## thorutite (thorium titanate)
HSE06 results
magnetic moment: 0.00 Bohr magnetons per atom

## V2MoB4 (space group Immm)
PBE results
minimum plasma frequency over all directions: 4.45 eV
maximum plasma frequency over all directions: 5.45 eV
rms Fermi velocity: 4.62 10⁵ m/s
resistivity scaling figure of merit ρ_0 × λ: 9.7 10⁻¹⁶ Ω m²
ρ × λ (best axis): 7.9 10⁻¹⁶ Ω m²
ρ × λ (worst-case axis): 12.2 10⁻¹⁶ Ω m²

## HoScB4 (space group P6/mmm)
r2SCAN results
theoretical density: 6.40 g cm⁻³
energy above the lowest-energy combination of other phases: 13 meV atom⁻¹
density of states at the Fermi level: 0.29 per eV per atom

## Sr2CaF6 (space group Immm)
HSE06 results
calculated direct gap E_g^dir: 9.16 eV

## K2PtTe (space group Cmcm)
r²SCAN+rVV10 with independent particles and r²SCAN+rVV10's gap, where absorption reaches 1 per μm results
photon energy at which the absorption coefficient reaches 1 μm⁻¹: 0.40 eV

## K3ICl4 (space group P-3m1)
PBE results
theoretical density: 2.18 g cm⁻³
energy above the lowest-energy combination of other phases: 12 meV atom⁻¹
cohesive energy of the solid: 2.75 eV/atom

## Fe3Rh2Ge (space group P-3m1)
r²SCAN+rVV10 results
theoretical density: 9.59 g cm⁻³
energy above the lowest-energy combination of other phases: 16 meV atom⁻¹
cohesive energy of the solid: 5.36 eV/atom
density of states at the Fermi level: 0.33 per eV per atom

## tetrachlorostannane (space group P-43m)
r²SCAN+rVV10 results
Cl EFG V_zz: 24.86 10²¹ V/m²
asymmetry parameter of the electric field gradient at the chlorine site: 0.00
³⁵Cl NQR frequency: 24.56 MHz
³⁵Cl NQCC: 49.11 MHz

## NaSnN (space group P63mc)
r²SCAN with independent particles and rev-vdW-DF2's gap, where absorption reaches 1 per μm results
remark: by direct transitions alone, 0.43 eV above the indirect gap
photon energy at which the absorption coefficient reaches 1 μm⁻¹: 1.46 eV

## Ru4AlSi3 (space group R3)
r2SCAN results
mean atomic volume: 13.1 Å^3/atom

## Li2(BF4)F (space group C2/m)
r2SCAN results
theoretical density: 2.27 g cm⁻³
energy above the lowest-energy combination of other phases: 12 meV atom⁻¹
cohesive energy of the solid: 4.88 eV/atom

## Rb2AgSbI6 (space group R-3)
r²SCAN+rVV10 results
theoretical density: 4.74 g cm⁻³
energy above the lowest-energy combination of other phases: 23 meV atom⁻¹
cohesive energy of the solid: 2.52 eV/atom

## Hf3HF11 (space group P1)
r2SCAN results
high-frequency relative permittivity: 2.81
minimum optical vibrational frequency: 78 1/cm
maximum phonon frequency ω_max at Γ (with NAC): 1452 1/cm
maximum refractive index n over all polarization directions: 1.75
maximum principal-axis Born charge Z* for Hf: 5.97 e

## NaMo2S4 (space group C2/m)
PBEsol results
theoretical density: 4.34 g cm⁻³
density of states at the Fermi level: 0.19 per eV per atom

## Ag3Ir(CN)6 (space group Cm), no spin
r2SCAN results
theoretical density: 3.29 g cm⁻³
cohesive energy of the solid: 5.29 eV/atom

## In2SeS (space group Pmma)
r²SCAN+rVV10 results
heat of formation: -0.65 eV/atom

## TlSrPS4 (space group P21/m)
r²SCAN+rVV10 results
static ε_r: 15.3

## lithium hydroselenide (space group Ama2)
HSE06 results
calculated direct gap E_g^dir: 3.77 eV

## BaCaNH (space group R3m)
PBE0 results
heat of formation: -0.63 eV/atom

## ZrZnAl2 (space group P4/mmm)
r2SCAN results
minimum over directions of the r2SCAN phonon-limited resistivity ρ at 300 K: 5.84 uOhm cm
r2SCAN electrical resistivity anisotropy ratio (max/min): 1.18
phonon contribution to the resistivity at 77 K (Ziman formula, r2SCAN meta-GGA): 0.66 uOhm cm
phonon-limited temperature coefficient of resistivity α (r2SCAN, 300 K): 0.39 % per K
Drude relaxation time at 300 K (r2SCAN): 23.7 fs
r2SCAN plasma frequency: 5.63 eV

## HfCuSiAs (space group P4/nmm)
phonons alone in PBEsol, at 300 K results
300 K mean free path of conduction electrons: 18.3 nm

## LiPtBe2 (space group F-43m)
r2SCAN results
mean atomic volume: 10.5 Å^3/atom

## Hf5H3 (space group R-3m)
PBEsol, from the Fermi surface results
mean free-carrier plasma frequency ω_pl: 3.29 eV

## Tc2Ga3Ge3 (space group P21/c)
PBEsol results
calculated E_g: 0.00 eV

## BIBO (BIBO)
r2SCAN results
mean atomic volume: 11.4 Å^3/atom
lab value: volume = 11.13 Å³/atom (diffraction)

## Nb13Pt3 (space group Fm-3)
r²SCAN, from the Fermi surface results
mean free-carrier plasma frequency ω_pl: 2.52 eV

## YGaI (space group R-3m)
r²SCAN+rVV10 results
magnetic moment: 0.00 Bohr magnetons per atom

## zinc tin diphosphide (space group Pmc21)
a calculation of effective masses (r²SCAN on HSE06's structure, without spin-orbit coupling) results
average hole effective mass: 0.62 m₀
electron density-of-states effective mass: 0.22 m₀
effective electron mass m_n* in the direction of lowest mass: 0.15 m₀
m*_e along the heaviest axis: 0.24 m₀
CB to CB+1 separation ΔE at the CBM k-point: 0.12 eV
valence-band DOS effective mass: 0.80 m₀

## Zn4In2O7 (space group P63/mmc)
r2SCAN results
magnetic moment: 0.00 Bohr magnetons per atom

## 4H-plumbous iodide
HSE06 results
calculated direct gap E_g^dir: 2.92 eV
lab value: PbI2 (P63mc): band gap = 2.54 eV (nanostructure, 6 nm, 4 K, band-edge exciton photoluminescence peak wavelength)

## Zr2N2ICl (space group P2/m)
r²SCAN+rVV10 results
effective mass of electrons: 0.81 m₀

## Hf4ON4 (space group Cm)
r²SCAN+rVV10 results
theoretical density: 11.57 g cm⁻³
cohesive energy of the solid: 7.64 eV/atom
density of states at the Fermi level: 0.294 per eV per atom